Task: estimate the mBEEF result for Pb2CdSnSe4 (space group No. 10).
Answer: volume 27.3 Å³ per atom

Task: estimate the SevenNet-0 (machine-learned potential) result for Ga2Al2In3P7 (space group No. 44).
Answer: volume 23.0 Å³ per atom

Q: What does r2SCAN give for MnFe2In3 (space group P4/mmm)?
A: The volume is 17.3 Å³ per atom.

Q: What does HSE12 give for Ca2PdNiZn (space group No. 44)?
A: The volume is 20.6 Å³ per atom.

Q: What does rVV10 give for HfZr4S3Se7 (space group No. 156) (+2% [11-20] uniaxial strain)?
A: The volume is 25.4 Å³ per atom.

Task: estimate the LDA result for MgCuP (space group No. 189).
Answer: volume 14.3 Å³ per atom

Task: estimate the PBEsol result for Ir2CdGa (space group No. 123).
Answer: volume 15.0 Å³ per atom

Task: estimate the HSE06 result for BeZnSe2 (space group No. 122).
Answer: volume 19.8 Å³ per atom

Q: What does PBEsol give for L12 Pt3In ((111) in-plane biaxial strain of +1.6%)?
A: The volume is 16.2 Å³ per atom.
In experiments on unstrained Pt3In (Pm-3m), the volume is 15.86 Å³/atom (diffraction).

Task: estimate the HSE06 result for Sr4Ir4CdInSi2 (space group No. 107).
Answer: volume 24.5 Å³ per atom

Q: What does BLYP give for Sc3Zr (space group Cmmm)?
A: The volume is 24.4 Å³ per atom.

Task: estimate the PBEsol result for Al3CuNi2 (space group Imma).
Answer: volume 14.0 Å³ per atom

Q: What does OFR2 give for B2 ScRu (space group No. 221)?
A: The volume is 16.1 Å³ per atom.
Experimentally, it has a volume of 16.43 Å³/atom (diffraction).

Task: estimate the HISS result for Heusler TiCu2Al ((001) in-plane biaxial strain of +0.8%).
Answer: volume 13.5 Å³ per atom
Experimentally, unstrained TiCu2Al (Fm-3m) has a volume of 13.66 Å³/atom (diffraction).

Q: What does vdW-DF-C09 give for CdNbAu2 (space group No. 123)?
A: The volume is 17.8 Å³ per atom.

Q: What does Tersoff (force field) give for GeSi3 (space group No. 156) (under 8 GPa pressure)?
A: The volume is 19.2 Å³ per atom.

Task: estimate the PBEsol result for TiNbNi2Zn2 (space group No. 164) (-1% [1-100] uniaxial strain).
Answer: volume 13.1 Å³ per atom

Task: estimate the r2SCAN+rVV10 result for Al2Te5 (space group No. 36).
Answer: volume 32.9 Å³ per atom

Task: estimate the r2SCAN result for BeCdO2 (space group No. 31).
Answer: volume 10.2 Å³ per atom

Q: What does SOGGA give for BaRhAl6 (space group No. 123)?
A: The volume is 19.9 Å³ per atom.

Q: What does HSE06 give for YNbSe4 (space group No. 15)?
A: The volume is 24.7 Å³ per atom.

Task: estimate the PBEsol result for In2Al2PSb2As (space group No. 25).
Answer: volume 27.7 Å³ per atom

Task: estimate the PBEsol result for MoCo2B2 (space group I4/mmm).
Answer: volume 9.1 Å³ per atom

Q: What does LDA give for zincblende BeTe?
A: The volume is 21.5 Å³ per atom.